Simulation summary

According to PW91, GeSb2Se2Te2 (space group R3m) (remark: doubtful: the gap is so narrow that the bands may be inverted) has an electron effective mass of 0.13 m_e.
According to PBEsol, D019 Ni3Sn (remark: doubtful) has a density of states within about 0.2 eV of the Fermi level of 0.579 states/eV per atom.
At the LAK level, ordered Sr0.5Ca0.5Te (110) (space group P4/mmm) (19.4 Å film) (remark: doubtful: it includes the strain energy of another functional's geometry) shows a surface energy of 0.3 J/m2.
At the r²SCAN level, ScLa2AlO6 (space group R-3) (remark: doubtful: it includes the strain energy of another functional's geometry) shows a formation energy of -3.8 eV/atom.
At the MACE-MPA-0 (machine-learned potential) level, GaTe (space group I4/mcm) shows a volume of 29 Å³/atom. In experiments on GaTe (C2/m), the volume is 29.94 Å³/atom (diffraction).
According to PET-OMAD-S+D3(BJ) (machine-learned potential), Mg4AsBr3Cl2 (space group P-62m) has an elastic Debye temperature of 202.9 K.
According to PBEsol, AlN (space group R3m) (under +2.25% of biaxial strain in the (111) plane) has a calculated widest gap near the Fermi level of 2.992 eV and a calculated gap between filled and empty levels of 2.992 eV. Measurements on unstrained AlN (hexagonal) find a band gap of 6.2 eV (300 K, direct).
At the PBEsol level, anatase-type ZrO2 (space group I41/amd) shows a volume of 14 Å³/atom. As measured, ZrO2 (P21/c) has a volume of 11.74 Å³/atom (diffraction).
According to PBE+D3(BJ), ordered InSe0.75S0.25 (space group Cm) has a mean spacing of the layers of 8.250 Å.
At the PBE level, the (010) surface of Ta2NbTe6 (space group Cm) (5.4 Å film) shows a surface energy of 0.5 J/m2.
At the PBE level, a neutral Ti vacancy defect (site 1 of 2) in ordered Zr0.5Ti0.5N (space group C2/m) (24-atom cell) shows a density of states within about 0.4 eV of the Fermi level of 0.337 states/eV per atom.
At the r²SCAN level, a neutral Mo-on-P antisite (site 4 of 5) in TaWMo3P5 (space group P3m1) (30-atom cell, from the pure elements) (remark: doubtful: it includes the strain energy of another functional's geometry) shows a formation energy of 5.1 eV.